First-principles data

CaTe (P63/mmc) / PET-OMat-S (machine-learned potential) / volume 33.2 Å³/atom; vs expt.: CaTe (Fm-3m): volume = 31.93 Å³/atom (diffraction)
Ca2CdO3 (P-3m1) / LDA / volume 12.8 Å³/atom
Sr2MoH2 (Fmmm) / HISS (remark: doubtful) / volume 25.0 Å³/atom
L21 Co2FeSi, uniaxial strain ∥ [001]: -2.4% / PBEsol / volume 10.6 Å³/atom
Si2GeSn (P3m1, no. 156) / r2SCAN / volume 24.2 Å³/atom
Ca3WO6 (tricalcium tungstate) (P21/c, no. 14) / r2SCAN+D3(BJ)-ATM / volume 12.7 Å³/atom; vs expt.: volume = 12.91 Å³/atom (diffraction)
Nb2IrCo3 (R-3m, no. 166) / HSE06 / volume 13.2 Å³/atom
Ga2SSe2 (Imm2, no. 44), (001) in-plane biaxial strain of -1% / LDA / volume 22.5 Å³/atom